DFT results

formula	symmetry	case	method	remark	average volume per atom [Å^3/atom]	expt.
AlB₃N₂As₂	Pmm2	-	DFT (LDA)	doubtful: it relaxed to a cell whose proportions differ from the given one's by over 8%	13	-
Al₂SSe₂	Cc	uniaxial strain ∥ [001]: -1%	DFT-PBEsol	-	23	-
In7P4As3	R3m	R3m order with 29% unlike pairs	DFT-r2SCAN	-	27	-
lanthanum oxytelluride	I4/mmm	-	DFT-r2SCAN	-	22	volume = 22.13 Å³/atom (diffraction)
AlNiRh	P3m1	-	DFT-PBEsol	-	13	-
indium(II) telluride-I	-	uniaxial strain ∥ [001]: +2.4%	PET-OMat-S (machine-learned potential)	-	34	unstrained InTe (Fm-3m): volume = 29.22 Å³/atom (diffraction)
Ta4Os2NiPdSn4	I-4	-1.5% biaxial strain in the (001) plane	DFT-r2SCAN	-	19	-
bcc nickel	-	-	DFT-PBEsol	-	10	Ni (Fm-3m): volume = 10.94 Å³/atom (diffraction)
PuGa3	Pm-3m	-	PET-OMat-S (machine-learned potential)	-	20	-
FeRbCs₂F₆	I4/m	alternating spin-up and spin-down (110) planes	DFT-PBEsol	-	19	-
ZrLa₂PbO₆	R32	-	DFT-r2SCAN	-	17	-
ordered W₀.₇₅Mo₀.₂₅O₃	I4mm	-	LAK	-	14	-
Sn₃ZnPt₄Ce₂	P-4m2	-0.75% equibiaxial strain in (110)	DFT-PBEsol	-	21	-
B2 NiTi	Pm-3m	at 16 GPa	BEEF-vdW	-	13	NiTi (P21/m) at ambient pressure: volume = 13.73 Å³/atom (diffraction)
Pb₄Ge₇C₅	Pm	external pressure of 5 GPa	PET-MAD-S 1.6 (machine-learned potential)	-	18	-
InBi2	P6/mmm	+0.8% uniaxial strain along [1-100]	DFT-PBEsol	-	30	-
SnGe5	Cm	at 1 GPa	GFN1-xTB (tight binding)	-	25	-
B20 CoSi	P213	-	DFT-r2SCAN	-	11	-
In2Ti2O7	C2/m	+2% biaxial strain in the (001) plane	DFT-r2SCAN	-	14	-
Y5AsSe4	Immm	-	MACE-MPA-0 (machine-learned potential)	-	24	-
Ag₆La₂Ca	P6/mmm	uniaxial strain ∥ [11-20]: -0.8%	DFT-PBEsol	-	23	-
WNbGe₂Si₂	C2/m	external pressure of 5 GPa	DFT-PBEsol	-	14	-
Al₂Cu₃La	P6/mmm	-	MS-PBEl	-	17	-
HfNb₃O₈	Pmmm	-	DFT-r2SCAN	-	12	-